{"compound": "In2AsP", "space_group": "P-4m2", "method": "PBE", "lattice constant a [Å]": 4.295, "lattice constant c [Å]": 6.072, "density [g/cm³]": 4.973, "mean distance to the nearest neighbour [Å]": 2.615}
{"compound": "WTiO5", "space_group": "No. 107", "system": "pressure: 8 GPa", "method": "MACE-MPA-0 (machine-learned potential)", "volume [Å³/atom]": 17}
{"compound": "TiFeBiPbO6", "space_group": "No. 44", "method": "LDA", "magnetic moment [μB/atom]": 0.5}
{"compound": "Al3InAs2N2", "space_group": "No. 5", "method": "PBEsol", "density [g/cm³]": 4.672, "mean distance to the nearest neighbour [Å]": 2.089, "lattice constant a [Å]": 11.03, "lattice constant b [Å]": 5.098, "lattice constant c [Å]": 5.253, "β of the conventional cell [°]": 115.9}
{"compound": "vacancy-ordered double perovskite potassium hexabromostannate", "space_group": "No. 225", "method": "HSE06", "computed band gap [eV]": 2.1}
{"compound": "Ga2Fe3Mn3C2", "space_group": "No. 115", "method": "MACE-MPA-0 (machine-learned potential)", "remark": "without LO-TO splitting", "highest zone-center phonon [cm-1]": 630}
{"compound": "VHfO4", "space_group": "No. 166", "method": "PBEsol", "density of states within about 0.2 eV of the Fermi level [states/eV per atom]": 0.488, "spin polarisation near the Fermi level [%]": 100, "largest spin moment on one atom [μB]": 1.076}
{"compound": "rock-salt indium arsenide", "space_group": "No. 225", "system": "+1.6% strain along [110], no Poisson relaxation", "method": "PBEsol", "computed band gap [eV]": 0.0, "measured": "unstrained InAs (zinc blende, F-43m): band gap 0.36 eV"}
{"compound": "copper tungstate", "space_group": "No. 2", "method": "HSE06", "largest spin moment on one atom [μB]": 0.759, "measured": "ordered moment 0.67 μB (for Cu)"}
{"compound": "Cd3Mg5S8", "space_group": "No. 35", "method": "HSE06", "computed smallest direct gap [eV]": 3.451}
{"compound": "ZrTiSe4", "space_group": "P2/m", "system": "+2.4% biaxial strain in the (100) plane", "method": "r2SCAN+D3(BJ)", "energy relative to the unstrained cell [meV/atom]": 11.06, "mean in-plane stress, positive in tension [GPa]": 3.135}
{"compound": "Zn2HgO3", "space_group": "No. 146", "system": "ε_biax = +1.2% in the (0001) plane", "method": "PBEsol", "strain normal to the (0001) plane [%]": -1.150}
{"compound": "LiIO3", "space_group": "P63", "system": "-2% biaxial strain in the (0001) plane", "method": "MACE-MPA-0+D3(BJ) (machine-learned potential)", "volume [Å³/atom]": 13, "measured": "unstrained LiIO3 (P63): volume 13.44 Å³/atom (diffraction)"}
{"compound": "WNb3Mo2C3", "space_group": "P3m1", "method": "PET-OMat-S (machine-learned potential)", "bulk modulus [GPa]": 240}
{"compound": "Pt2GeSi", "space_group": "No. 31", "system": "ε_biax = +0.5% in the (010) plane", "method": "PBEsol", "longest distance from Pt to its first shell of neighbours [Å]": 3.038, "strain normal to the (010) plane [%]": -0.553}
{"compound": "Ag2Na2Cl3Br", "space_group": "Pmm2", "method": "MACE-MPA-0 (machine-learned potential)", "remark": "without LO-TO splitting", "highest zone-center phonon [cm-1]": 177}
{"compound": "Si2GeSn", "space_group": "P3m1", "system": "-1.5% uniaxial strain along [1-100]", "method": "GFN1-xTB (tight binding)", "volume [Å³/atom]": 24}
{"compound": "cubic hafnium oxide", "method": "PBE", "energy relative to the P21/c structure [meV/atom]": 82.24}
{"compound": "Ga4Se3S", "space_group": "No. 156", "method": "PET-OMat-S+D3(BJ) (machine-learned potential)", "volume [Å³/atom]": 24}
{"compound": "K2CoSe2O6", "space_group": "C2/m", "method": "r2SCAN", "magnetic moment [μB/atom]": 0.0}
{"compound": "HfTiO4", "space_group": "C2/m", "method": "r2SCAN", "volume [Å³/atom]": 13}
{"compound": "Ti2VS4Se2", "space_group": "P3m1", "system": "-3% biaxial strain in the (0001) plane", "method": "HSE06", "magnetic moment [μB/atom]": 0.1}
{"compound": "PbGeCO", "space_group": "No. 156", "method": "rev-vdW-DF2", "formation energy [eV/atom]": -0.1}
{"compound": "GeBiSb3Te7", "space_group": "No. 156", "system": "+1.5% (0001) biaxial strain, out-of-plane dimension fixed", "method": "PBE0@PBE", "remark": "doubtful: the step to a band edge, which was taken from another method's bands, may not hold here", "computed band gap [eV]": 1.1}